| compound | symmetry | method | remark | calculated electronic band gap [eV] | measured |
|---|---|---|---|---|---|
| AgCd₂InS₄ | Cm | HSE06 | - | 1.23 | - |
| Hf₄PdC₃ | R3̄m | HSE06 | - | 0.00 | - |
| lanthanum stannate | Fd3̄m | DD-r2SCANH with spin-orbit coupling | - | 5.46 | band gap 4.5 eV (pyrochlore) |
| CuZn₂InSe₄ | I4̄2m | HSE06 | - | 1.44 | - |
| MgV8O20 | Pm | HSE06 | - | 0.16 | - |
| LiSmSe₂ | R3̄m | HSE06 | 4f levels left out | 2.18 | - |
| Ag₂HgGeTe₃Se | Cm | HSE06 | - | 0.52 | - |
| CaAl2O4 | P21 | HSE06 | - | 6.08 | - |
| K2ZnTe2 | Ibam | G0W0 with spin-orbit coupling | - | 3.38 | band gap 3.0 eV (powder, optical) |
| Ge3Te4 | R-3m | HSE06+D3 | - | 0.00 | - |
| Cu₄BiP₁₀ | R3m | r²SCAN | - | 0.00 | - |
| stannite Ag₂ZnGeS₄ | - | HSE06 | - | 1.75 | band gap 2.5 eV (tetragonal) |
| Y₄N₂S₃ | C2/m | r²SCAN | - | 1.74 | - |
| Mg2(BO3)F | Pnma | HSE06 | - | 6.54 | - |
| LuGeO₃Cl | C2/m | HSE06 | - | 5.86 | - |
| La₄Bi₃Te | I4/mmm | r2SCAN+rVV10 | - | 0.00 | - |